Simulation summary

- Ru3Pt (P-6m2): DFT-LDA computed energy band gap 0.00 eV
- AlN (F-43m): GW (G0W0 from PBE) computed energy band gap 4.63 eV [measured: band gap 5.34 eV (zinc blende, indirect)]
- Y2Mn2O7 (Fd-3m), FM state: HSE03 computed energy band gap 2.07 eV
- LaNi2SnGe (I4mm): DFT-LDA computed energy band gap 0.00 eV
- YSc2InN4 (R-3m), -2.4% [0001] uniaxial strain: hybrid DFT (HSE06) computed energy band gap 1.75 eV
- WMo5 (P4/mmm), [001] axis strained by -2.4%, remaining dimensions unchanged: DFT (PBE) computed energy band gap 0.00 eV
- WMoS3Te (Imm2), -1.5% biaxial strain in the (010) plane: PBE+D3(BJ) (remark: doubtful: the gap is so narrow that the bands may be crossed or inverted) computed energy band gap 0.13 eV
- InGaBi2 (P-4m2): hybrid DFT (HSE06) computed energy band gap 0.00 eV
- α-LiSiNO: PBE+D3(BJ) computed energy band gap 5.66 eV
- GaP (P6_3/mmc): hybrid DFT (HSE06) computed energy band gap 1.24 eV [measured: GaP (phase not stated): band gap 2.26 eV (indirect, approximate)]
- Co2Pt2PdNi (C2/m): PW91 computed energy band gap 0.00 eV
- NiAs-type SnCu (P6_3/mmc), -4.5% [0001] uniaxial strain: DFT (PBE) computed energy band gap 0.00 eV
- demicheleite-(Cl) (BiSCl) (Pnma), +2% uniaxial strain along [010]: PBE+D3(BJ) computed energy band gap 1.70 eV [measured: unstrained BiSCl (Pnma): band gap 1.89 eV (experimental value quoted from Springer Materials)]
- InAl2P3 (Cmc21), -2.25% biaxial strain in the (001) plane, other dimensions held: HSE06@PBE (remark: doubtful: the k-points may have missed a band edge, or a crossing of bands) computed energy band gap 2.52 eV
- SnSi3C4 (P3m1), -3% biaxial strain in the (0001) plane: PBE0 computed energy band gap 2.18 eV
- Ge2Y2Te5 (P-3m1), -1.5% equibiaxial strain in (0001): HSE06@PBE computed energy band gap 1.40 eV
- Al6P5N (P31m): HSE06@PBE computed energy band gap 2.31 eV
- InGaN2 (P3m1): HSE06@PBE computed energy band gap 1.14 eV [measured: In0.5Ga0.5N (alloy, wurtzite, P63mc): band gap 1.75 eV (film, 295 K, optical absorption)]
- SrAuAs (P6_3/mmc), +1.5% equibiaxial strain in (10-10): HSE06+D4 (remark: doubtful: the step to a band edge, which was taken from another method's bands, may not hold here) computed energy band gap 0.00 eV
- TaTi2C2Si (P-6m2), +0.8% [11-20] uniaxial strain: AM05 computed energy band gap 0.00 eV
- ScAlCO (R-3m): hybrid DFT (HSE06) computed energy band gap 1.19 eV
- beta-Si3N4 (P63/m), +1.5% biaxial strain in the (0001) plane, other dimensions held: HSE06@PBE computed energy band gap 5.77 eV [measured: unstrained Si3N4 (amorphous): band gap 5.0 eV (approximate value)]
- Hg4MgSeTe4 (I-4), -0.75% [110] uniaxial strain: DFT (PBE) computed energy band gap 0.00 eV
- ZnSiN2 (R3m): hybrid DFT (HSE06) computed energy band gap 1.98 eV
- PbSn4 (I-4m2): DFT-LDA computed energy band gap 0.00 eV
- BaCaTi2O6 (P4/mmm), 33% unlike-species pairs, P4/mmm ordering: PBE0 computed energy band gap 3.96 eV
- Sr2NbRuO6 (I4/m): vdW-DF computed energy band gap 0.00 eV
- CdHgZnS3 (P3m1): PW91 computed energy band gap 0.44 eV
- Cd4SeTe3 (Pmm2), -1.5% equibiaxial strain in (100): r2SCAN+rVV10 computed energy band gap 0.97 eV
- In3GaSe2S2 (P3m1), +3% (0001) biaxial strain, out-of-plane dimension fixed: r2SCAN+D3(BJ) computed energy band gap 0.58 eV
- BaTiO3 (Amm2): mBJ computed energy band gap 3.01 eV [measured: BaTiO3 (P4mm): band gap 3.4 eV]
- BiTiO3 (R3m): AM05 computed energy band gap 0.00 eV